Simulation summary

Within DFT (PBEsol), the (11-20) surface of Cd2Zn3S3Se2 in R3m (3.9 Å film) is found to have a calculated direct band gap of 2.527 eV.
Measurements on bulk TiO2 (anatase, I41/amd) find a smallest direct gap of 3.5 eV. Within PBEsol+U, the (001) face of TiO2 (titanium(IV) oxide) in Pnma (9.0 Å thick layer) is found to have a calculated direct band gap of 3.093 eV.
Within HSE06@PBE, the Zn3STe2 (11-20) surface in P3m1 (8.3 Å thick layer) is found to have a calculated direct band gap of 2.706 eV.
the BeGeAs2 (11-20) surface in R3m (7.6 Å thick layer) was studied in r2SCAN meta-GGA, where its calculated direct band gap equals 0.884 eV.
Within HSE06 hybrid DFT, a two-dimensional (2D) nanosheet of GeSb2Te4 (GST-124) in R3m (1-layer slab) is found to have a calculated direct band gap of 0.747 eV.
GeSb2SeTe3 in R3m was studied in HSE06 hybrid DFT, where its calculated direct band gap equals 0.570 eV.
A sheet of SbAsO4 in P21/m (2 layers) was studied in rev-vdW-DF2, where its calculated direct band gap equals 3.197 eV.
In2SeS in R3m was studied in PBE0@PBE, where its calculated direct band gap equals 1.761 eV.
the In2AlP3 (010) surface in Imm2 (6.1 Å thick layer) was studied in HSE06@PBE, where its calculated direct band gap equals 1.669 eV.
A sheet of InGaSe2 in P63mc (1 layer) was studied in HSE06@PBE, where its calculated direct band gap equals 2.424 eV.
In the lab, YTaO4 (C2/c) shows a band gap of 5.0 eV (transmittance). Within HSE06@PBE, YTaO4 in P21/c is found to have a calculated direct band gap of 4.653 eV.
Within HSE06@PBE, a two-dimensional (2D) nanosheet of WS3 (tungsten(VI) sulfide) in P4/ncc (1-layer slab) is found to have a calculated direct band gap of 1.635 eV.
Measurements on bulk CuCl (F-43m) find a band gap of 3.31 eV. Within PBE+D3, the wurtzite copper monochloride (11-20) surface (7.7 Å thick layer) is found to have a calculated direct band gap of 1.417 eV.
Within HSE06@PBE, the (11-20) face of KLuS2 (potassium lutetium sulfide) in R-3m (4.0 Å thick layer) is found to have a calculated direct band gap of 3.989 eV.
Measurements on WSSe (alloy, P63/mmc) find an optical gap of 1.77 eV (1 layer, micro-photoluminescence peak). WSSe in Cm was studied in r²SCAN+D3(BJ), where its calculated direct band gap equals 1.804 eV.
Within PBE+D3(BJ), ScSbTe3 in P2/m is found to have a calculated direct band gap of 0.483 eV.